DFT results

With PBE+D3(BJ), we obtain for the cadmium tin oxide CdSnO2 [P4mm] (on the lattice of ZnSnO2) a calculated Eg (direct) of 0.968 eV.
Calculations on B1 neodymium monoselenide with HSE06 hybrid DFT yield a net magnetization of 1.62 μB per atom.
With HSE06 hybrid DFT, we obtain for a sheet of HgSnBr6 a calculated band-gap energy of 2.90 eV.
With revTPSS, we obtain for ZrGeTiSiO8 [I-4m2] (at 10 GPa) a hole conductivity effective mass (directional harmonic mean) of 7.493 m_e.
With GGA-PBEsol, we obtain for HgSiBi2 [P3m1] (at 6 GPa) (remark: doubtful) a c of 7.560 angstrom.
Calculations on Ge3Si5 [Pmm2] (+3% biaxial strain in the (001) plane) with GFN1-xTB (tight binding) yield a wavenumber of the lowest-lying optical phonon at the Brillouin zone centre (negative if imaginary) of 84.09 cm^-1.
With EAM (force field), we obtain for the Cu-Ni compound Cu7Ni [Fm-3m] an incompressibility of 137 GPa.
With GGA-PBEsol, we obtain for TaWO4 [Cmmm] a density of electronic states g(E) within roughly 0.2 eV on either side of the Fermi level of 0.443 states/eV per atom.
Calculations on the magnesium lanthanum oxide MgLa2O4 [I4/mmm] (+1.6% uniaxial strain along [110]) with GGA-PBE yield a conduction-band effective mass of 0.58 m_e.
Calculations on Hf3TeSSe4 [Cm] with PET-OMat-S (machine-learned potential) (remark: doubtful: it relaxed to a cell whose proportions differ from the given one's by over 8%) yield a wavenumber of the lowest-lying optical phonon at the Brillouin zone centre (negative if imaginary) of 48.48 cm^-1.
With GGA-PBE, we obtain for the magnesium zinc oxide MgZnO2 [P3m1] (P3m1 order with 12% unlike pairs) a calculated density of 4.112 g cm⁻³, a mean nearest-neighbor separation of 1.996 angstrom, a cell parameter a of 3.297 angstrom and a c of 20.88 angstrom.
With GGA-PBE, we obtain for Ta2WCN2 [Amm2] (-1.5% uniaxial strain along [010]) a density of electronic states g(E) within roughly 0.2 eV on either side of the Fermi level of 0.138 states/eV per atom, a strain energy Es of 3.594 meV/atom and a σ_uniaxial (tensile > 0) of -6.615 GPa.
Experiment gives Ga0.5In0.5P (alloy, F-43m) a band gap of 1.9 eV (298 K, direct, random alloy (disordered Ga/In)). With GW (G0W0 from LDA), we obtain for InGaP2 [P3m1] a calculated Eg (direct) of 1.279 eV.
With PET-OMAD-S (machine-learned potential), we obtain for scheelite-type strontium tungsten oxide (-4.5% biaxial strain in the (001) plane) a strain energy Es of 30.09 meV/atom and a mean biaxial stress (tension positive) of -7.919 GPa.
Experimentally, unstrained CuAl0.5Ga0.5O2 (alloy, R-3m) has a band gap of 2.84 eV (optical absorption). With rSCAN, we obtain for the copper gallium aluminum oxide Cu2GaAlO4 [P-3m1] (+3.6% biaxial strain in the (10-10) plane) a calculated band-gap energy of 1.31 eV.
With SevenNet-0 (machine-learned potential), we obtain for In2GeS [R3m] (remark: without LO-TO splitting) a highest optical phonon frequency at Γ of 212 cm^-1.
With rev-vdW-DF2, we obtain for 1T-TiSSe [P3m1] a volume per atom of 20.2 A^3/atom.
Calculations on the titanium vanadium oxide TiVO4 [I-4m2] (-1% biaxial strain in the (110) plane) with GGA-PBE yield a density of electronic states g(E) within roughly 0.2 eV on either side of the Fermi level of 0.539 states/eV per atom, a spin polarization P close to the Fermi level of 94.32 %, a maximum local spin moment of 0.969 μ_B, a strain energy Es of 1.534 meV/atom and a mean biaxial stress (tension positive) of -2.060 GPa.
Calculations on the cobalt iridium silicide CoIrSi2 [P2_1] with GGA-PBEsol yield a calculated density of 10.63 g cm⁻³, a mean nearest-neighbor separation of 2.356 angstrom, a cell parameter a of 4.562 angstrom, a lattice constant b of 4.594 angstrom, a c of 4.579 angstrom and a cell angle beta (conventional cell) of 90.06 °.
Calculations on the zirconium tungsten nitride ZrWN2 [P4/mmm] with WC yield a calculated band-gap energy of 0.00 eV.
Calculations on the magnesium tin oxide MgSn2O3 [P3m1] with GGA-PBE yield a volume per atom of 17.7 A^3/atom.
Calculations on the calcium scandium bismuth oxide Ca2ScBiO6 [P4/mmm] (on the lattice of Sr2ScBiO6) with GGA-PBE (remark: doubtful) yield a density of electronic states g(E) within roughly 0.2 eV on either side of the Fermi level of 0.050 states/eV per atom.
Calculations on the Sc-Ru-In-Al compound Sc4Ru2InAl [Pmmm] with GGA-PBE yield a density of electronic states g(E) within roughly 0.2 eV on either side of the Fermi level of 0.372 states/eV per atom.
With DFT-LDA, we obtain for α-MgCl2 [R-3m] a C33 of 26.37 GPa, a C44 of 5.93 GPa and a ν_VRH of 0.267.
With MACE-MPA-0 (machine-learned potential), we obtain for the iron cobalt silicide FeCoSi4 [R-3m] (+1.2% biaxial strain in the (0001) plane) a volume per atom of 13.2 A^3/atom.
With rev-vdW-DF2, we obtain for PtTe2 [P-3m1] (-1% biaxial strain in the (10-10) plane) a density of electronic states g(E) within roughly 0.2 eV on either side of the Fermi level of 0.429 states/eV per atom, a strain energy Es of 1.607 meV/atom and a mean biaxial stress (tension positive) of -1.036 GPa.
With GGA-PBEsol, we obtain for ScInN2 [R-3m] (+0.8% biaxial strain in the (0001) plane) a volume per atom of 12.0 A^3/atom.
With PET-OMat-S (machine-learned potential), we obtain for the Ni-Ag-Sn-Al compound NiAgSn2Al2 [P-6m2] an incompressibility of 65 GPa.
With rev-vdW-DF2, we obtain for W2Re2SeTe7 [Pm] a ⟨dNN⟩ (Re site, 8-fold coordination) of 2.753 angstrom.
As measured, Ga7Te10 (R32) has a volume of 31.10 Å³/atom (diffraction). Calculations on the gallium telluride Ga7Te10 [R32] with r2SCAN meta-GGA yield a volume per atom of 32.5 A^3/atom.
Experimentally, Co4N (Pm-3m) has an ordered moment of 1.48 μB (film, for Co, 300 K, XMCD). Calculations on γ′-tetracobalt nitride (on the lattice of Mn4N) with PW91 yield a density of electronic states g(E) within roughly 0.2 eV on either side of the Fermi level of 1.321 states/eV per atom, a spin polarization P close to the Fermi level of -79.27 % and a maximum local spin moment of 1.899 μ_B.
Calculations on the Cd-In compound CdIn [P-6m2] with rev-vdW-DF2 yield a heat of formation of 0.05 eV atom⁻¹.